DFT results

HfSSe in Pm, no. 6 / rev-vdW-DF2 / volume: 23.4 Å³/atom
FeCo3Ni3 in P63/m, -3.6% biaxial strain in the (0001) plane / DFT-PBEsol / volume: 9.9 Å³/atom
LiAg2NiO3 in P1 / PBE+U / volume: 13.4 Å³/atom
Co2Ag3Al3 in P4/mmm, at 2.5 GPa / DFT (LDA) / volume: 13.3 Å³/atom
InAl4NSb4 in I-4, at 1 GPa / BLYP+D3 / volume: 25.4 Å³/atom
Ba$_{2}$MgAgAl$_{4}$ in C2/m, no. 12 / DFT-PBEsol / volume: 27.4 Å³/atom
TaV$_{2}$Mo$_{2}$Si$_{10}$ in I4/mmm, no. 139 / DFT-r2SCAN / volume: 13.3 Å³/atom
NbRh$_{3}$ in P6$_{3}$/mmc, no. 194 / DFT-r2SCAN / volume: 14.5 Å³/atom [observed: NbRh3 (Pm-3m): volume 14.43 Å³/atom (diffraction)]
Ba$_{5}$Hf$_{4}$O$_{13}$ in I4/mmm, no. 139, under uniaxial strain of -2% in the [001] direction / DFT-r2SCAN / volume: 15.0 Å³/atom
Co$_{2}$Pd$_{3}$Ni in C2/m, no. 12 / DFT-PBEsol / volume: 12.7 Å³/atom
RbNiO6I in P312, at 4.5 GPa / PET-OMat-S (machine-learned potential) / volume: 14.6 Å³/atom
Ba$_{2}$TaPbO$_{6}$ in P4/mmm, no. 123 / MACE-MPA-0 (machine-learned potential) / volume: 16.2 Å³/atom